We ran derived from a Pourbaix diagram (r²SCAN+U, with tabulated energies of ions and oxides) on wolframite-type NiWO<sub>4</sub> and found that its largest driving force per Ni atom to decompose in water at pH 0 from 1.23 to 1.8 V is 0.73 eV. We ran derived from a Pourbaix diagram (r²SCAN+U, with tabulated energies of ions and oxides) on YbNiO<sub>3</sub> perovskite (P2<sub>1</sub>/c) and found that its largest driving force per Ni atom to decompose in water at pH 0 from 1.23 to 1.8 V is 2.68 eV. We ran derived from a Pourbaix diagram (r²SCAN+U, with tabulated energies of ions and oxides) on double perovskite NiMnSc<sub>2</sub>O<sub>6</sub> and found that its largest driving force per Ni atom to decompose in water at pH 0 from 1.23 to 1.8 V is 3.08 eV.